- Li1 Mg1 N1 in P4_2/mmc: DD-PBE0 computed energy band gap 1.8 eV; vs experiment: Li1 Mg1 N1 (alloy, Fm-3m): band gap = 3.2 eV (photoacoustic spectroscopy)
- Mo2SeTe3 in Pm, -1.5% uniaxial strain along [100]: r2SCAN+D3(BJ) (remark: without LO-TO splitting) top zone-centre optical mode 317 cm^-1
- Pt1 Ta2 W1 in P4/mmm: AM05 N(E) within ~0.2 eV of EF 0.788 states/eV per atom, average band velocity magnitude at EF 3.947 10⁵ m/s
- beta-Lu2Si2O7: r²SCAN minimum first-shell distance around O 1.622 Å, largest O–ligand distance in the first coordination shell 1.633 Å
- L12 CrPt3: r²SCAN magnetic moment 0.8 μB per atom; vs experiment: saturation moment per atom = 0.545 μB (Cu3Au type, 0 K, ordered state)
- Al1 Br1 Cl5 Rb1 in P1: GGA-PBEsol (remark: doubtful) electron effective mass m* 2.95 m₀
- Hf2 S5 Se1 Zr1 in Cm: BEEF-vdW volume 25 Å3/atom
- VRu5 in Cmmm: HISS computed energy band gap 0.0 eV
- I1 Na1 O3 in R3c: GGA-PBEsol ω_max(Γ) of the simulation cell 757.3 cm^-1
- Al1 Cu1 in P2/m: LDA (VWN) N(E) within ~0.2 eV of EF 0.327 states/eV per atom
- Cu3 In1 O2 in R-3m, at a pressure of 5 GPa: HSE N(E) within ~0.2 eV of EF 0.062 states/eV per atom
- Au1 H2 Li1 in R-3m, -3% strain applied along the [0001] axis: WC strain-induced change in total energy 2.846 meV atom⁻¹, tension-positive uniaxial stress -2.799 GPa